First-principles data

- K2GeSe3 (P-1, triclinic): r2SCAN+rVV10 volume per atom 31 Å^3/atom
- Li2Sc2CS2 (R-3m): r2SCAN volume per atom 15 Å^3/atom
- Cu3GaTiSe4 (P-43m, cubic): r2SCAN volume per atom 23 Å^3/atom
- Rb2NaYCl6 (Fm-3m, cubic): r2SCAN+rVV10 volume per atom 29 Å^3/atom
- Fe2Si2O5(OH)4 (P1): r2SCAN+U volume per atom 10 Å^3/atom
- LaIrH6 (R-3m): r2SCAN volume per atom 10 Å^3/atom
- Cr2SnO8 (C2/m, monoclinic): r2SCAN+U volume per atom 14 Å^3/atom
- LiMgPt2 (I4/mmm, tetragonal): r2SCAN volume per atom 14 Å^3/atom
- Ga2TiBr6 (P63mc, hexagonal): r2SCAN+D4 volume per atom 30 Å^3/atom
- RbTlTe2 (I-4, tetragonal): r2SCAN volume per atom 38 Å^3/atom
- Ca6PtHg3 (Immm, orthorhombic): r2SCAN volume per atom 29 Å^3/atom
- Mn2VO5 (C2/c, monoclinic): PBE+U volume per atom 13 Å^3/atom
- U5ZrC3 (P3m1, trigonal): r2SCAN volume per atom 16 Å^3/atom
- LiCoPO4 (Pna21, orthorhombic): r2SCAN+U volume per atom 12 Å^3/atom; vs experiment: LiCoPO4 (Pnma): volume 10.16 Å³/atom (298 K, diffraction)
- Na4AsI (I41/amd, tetragonal): r2SCAN+rVV10 volume per atom 30 Å^3/atom
- Ba2AlUO6 (Fm-3m, cubic): r2SCAN+U volume per atom 14 Å^3/atom